Formula; Symmetry; Theory; Remark; Result; measured
ε-FeSi; P213; r²SCAN; the magnetic order is undecided; "largest atomic magnetic moment 1.50 μ_B; μ0M 0.00 T; modulus of the electron spin polarization P(EF) 0.00 %; E(lowest non-FM order) − E(FM) -2 meV per magnetic atom"; FeSi (phase not stated): saturation moment per atom 0.1 μB (5 K, disordered alloy, per Fe atom, magnetisation measurements)
Ca₃FeAlSi₃O₁₂; #206; r2SCAN+U; -; "largest atomic magnetic moment 4.05 μ_B; μ0M 0.00 T; E(lowest non-FM order) − E(FM) -5 meV per magnetic atom"; -
Ba₃VO₆; #36; r²SCAN; the magnetic order is undecided; "largest atomic magnetic moment 0.51 μ_B; μ0M 0.06 T; E(lowest non-FM order) − E(FM) 1 meV per magnetic atom"; -
Lu₁₇PtAl₆O₃₆; #1; r²SCAN; the magnetic order is undecided; "largest atomic magnetic moment 0.49 μ_B; μ0M 0.02 T; E(lowest non-FM order) − E(FM) 0.0 meV per magnetic atom"; -
cubic Laves phase YCo2; Fd-3m; r²SCAN; -; "largest atomic magnetic moment 1.47 μ_B; μ0M 0.50 T; modulus of the electron spin polarization P(EF) 75 %; E(lowest non-FM order) − E(FM) 35 meV per magnetic atom"; YCo2 (amorphous): saturation moment per atom 1.07 μB (approximate, moment per Co atom)
Y₁₁WF₃₆; #1; r²SCAN; the magnetic order is undecided; "largest atomic magnetic moment 1.50 μ_B; μ0M 0.06 T; E(lowest non-FM order) − E(FM) -1 meV per magnetic atom"; -
Na₇Sr₈Mn₈CuH₄₈; #44; HSE06; the magnetic order is undecided; "largest atomic magnetic moment 1.61 μ_B; μ0M 0.11 T; E(lowest non-FM order) − E(FM) -4 meV per magnetic atom"; -
Ag₈Mg₃Ga₄MoF₂₈; #6; r²SCAN; -; "largest atomic magnetic moment 1.68 μ_B; μ0M 0.00 T; E(lowest non-FM order) − E(FM) -27 meV per magnetic atom"; -
Sc₃Co₇B₂; #166; r²SCAN; -; "largest atomic magnetic moment 1.79 μ_B; μ0M 0.00 T; modulus of the electron spin polarization P(EF) 0.00 %; E(lowest non-FM order) − E(FM) -24 meV per magnetic atom"; -
Fe₃Pt₄Cu; #123; r²SCAN; -; "largest atomic magnetic moment 3.31 μ_B; μ0M 1.15 T; modulus of the electron spin polarization P(EF) 50 %; E(lowest non-FM order) − E(FM) 6 meV per magnetic atom"; -
rhombohedral Y₂Fe₁₇; -; r²SCAN; -; "largest atomic magnetic moment 2.91 μ_B; μ0M 1.92 T; modulus of the electron spin polarization P(EF) 47 %; E(lowest non-FM order) − E(FM) 189 meV per magnetic atom"; ordered moment 2.23 μB (for Fe, 10 K, neutron powder diffraction), saturation moment per atom 1.768 μB (powder, 4.2 K, vibrating sample magnetometer)
Hg₈Cd₁₅NbSe₁₆S₈; #1; r2SCAN+rVV10; the magnetic order is undecided; "largest atomic magnetic moment 1.08 μ_B; μ0M 0.02 T; modulus of the electron spin polarization P(EF) 14 %; E(lowest non-FM order) − E(FM) -1 meV per magnetic atom"; -
Mo₇Cr; #166; r²SCAN; -; "largest atomic magnetic moment 1.88 μ_B; μ0M 0.00 T; modulus of the electron spin polarization P(EF) 0.00 %; E(lowest non-FM order) − E(FM) -92 meV per magnetic atom"; -
Sr2NdMn2O7; I4/mmm; r²SCAN; "4f moments left out; the magnetic order is undecided"; "largest atomic magnetic moment 2.93 μ_B; μ0M 0.55 T; modulus of the electron spin polarization P(EF) 100 %; E(lowest non-FM order) − E(FM) 4 meV per magnetic atom"; -
MnV₂O₅; #63; r2SCAN+rVV10; -; "largest atomic magnetic moment 3.69 μ_B; μ0M 0.00 T; E(lowest non-FM order) − E(FM) -13 meV per magnetic atom"; -
CuW₇(P₂O₇)₈; #2; r2SCAN+U; the magnetic order is undecided; "largest atomic magnetic moment 0.97 μ_B; μ0M 0.08 T; E(lowest non-FM order) − E(FM) -1 meV per magnetic atom"; -
BaV₃O₈; #11; r²SCAN; -; "largest atomic magnetic moment 0.63 μ_B; μ0M 0.00 T; E(lowest non-FM order) − E(FM) -4 meV per magnetic atom"; -
TiMnIr2; P4/mmm; r²SCAN; -; "largest atomic magnetic moment 3.68 μ_B; μ0M 0.00 T; modulus of the electron spin polarization P(EF) 0.00 %; E(lowest non-FM order) − E(FM) -132 meV per magnetic atom"; -
Sr₂Ni₂GeN; #71; r2SCAN+rVV10; the magnetic order is undecided; "largest atomic magnetic moment 0.35 μ_B; μ0M 0.11 T; modulus of the electron spin polarization P(EF) 47 %; E(lowest non-FM order) − E(FM) 1 meV per magnetic atom"; -
Mn5Ge3; P63/mcm; r²SCAN; -; "largest atomic magnetic moment 3.47 μ_B; μ0M 1.60 T; modulus of the electron spin polarization P(EF) 10 %; E(lowest non-FM order) − E(FM) 13 meV per magnetic atom"; ordered moment 2.82 μB (hexagonal D8_8 (Mn5Si3 type), single crystal, for Mn, 2 K, isothermal dc magnetization), saturation magnetisation 1.24 T
CeHCl₂; #194; r2SCAN+rVV10; the magnetic order is undecided; "largest atomic magnetic moment 0.92 μ_B; μ0M 0.00 T"; -
HfMnNi₆; #194; r²SCAN; -; "largest atomic magnetic moment 3.68 μ_B; μ0M 0.66 T; modulus of the electron spin polarization P(EF) 9 %; E(lowest non-FM order) − E(FM) 146 meV per magnetic atom"; -
Mn₂Co₂₁B₆; #225; r²SCAN; -; "largest atomic magnetic moment 3.46 μ_B; μ0M 1.50 T; modulus of the electron spin polarization P(EF) 49 %; E(lowest non-FM order) − E(FM) 22 meV per magnetic atom"; -
Cu₈Mg₄Ge₄Te₁₅Cl; #8; HSEsol; the magnetic order is undecided; "largest atomic magnetic moment 0.19 μ_B; μ0M 0.01 T"; -